Simulation summary

hybrid DFT (HSE06) predicts that the (110) surface of Tl2ReCl2Br4 [C2/m] (23.0 Å film) (remark: not the ground state) has a largest spin moment on one atom of 2.105 μB. hybrid DFT (HSE06) gives the (110) surface of NiSn6Bi [C2/m] (17.1 Å film) (remark: doubtful: it includes the strain energy of another functional's geometry) a surface energy of 0.5 J/m². revPBE0 gives monoclinic O3 Sn1 Ta1 [C2, No. 5] (remark: doubtful) a computed band gap of 0.8 eV. DFT-LDA predicts that a (010)-oriented surface of monoclinic Cd1 Mg1 Te2 [C2/m, No. 12] (4.2 Å thin film) has an electron affinity of 3.8 eV. DFT (r2SCAN) gives a (110)-oriented surface of cubic Co1 Mn2 Zn1 [F4̄3m, No. 216] (6.0 Å thin film) a density of states within about 0.2 eV of the Fermi level of 0.705 states/eV per atom, a spin polarisation near the Fermi level of -44.52 % and a largest spin moment on one atom of 3.930 μB. Experimentally, Si (P63/mmc) has a = 3.8, c = 6.28 Å (Si(IV), hexagonal hP4, 293 K, metastable phase). DFT (r2SCAN) predicts that 2H-Si has a lattice constant a of 3.832 Å and a lattice constant c of 6.342 Å. N12-SX predicts that a freestanding sheet of monoclinic Br1 Co1 Te1 [C2/m, No. 12] (2L) has a computed smallest direct gap of 1.928 eV. hybrid DFT (HSE06) predicts that a (110)-oriented surface of monoclinic Co1 Fe2 Pt3 [P2/m, No. 10] (9.2 Å thin film) (remark: doubtful: it includes the strain energy of another functional's geometry) has a surface energy of 1.9 J/m². r2SCAN+rVV10 gives the neutral Co vacancy (site 2 of 3) in orthorhombic Al2 Co5 Ir1 [Amm2, No. 38] (calculated in a cell of 32 atoms) (remark: doubtful: the cells may differ in a second way, such as a distortion that only some of them made, so their differences needn't come from the stated change) a density of states within about 0.4 eV of the Fermi level of 0.664 states/eV per atom, a spin polarisation near the Fermi level of -54.19 %, a net spin moment of the cell of 32.72 μB and a largest spin moment on one atom of 2.137 μB. Measurements on KTlO (C2/m) find a volume of 23.41 Å³/atom (diffraction). DFT (PBEsol) gives KTlO [C2/m] a volume of 23 Å³ per atom. optB88-vdW gives monoclinic Mg1 Pd4 Sb1 [C2/m, No. 12] a density of states within about 0.4 eV of the Fermi level of 0.385 states/eV per atom. SOGGA11 gives a neutral Mo-on-S antisite (site 5 of 8) in TaWMo2S8 [Pm] (24-atom cell) a density of states within about 0.4 eV of the Fermi level of 0.292 states/eV per atom.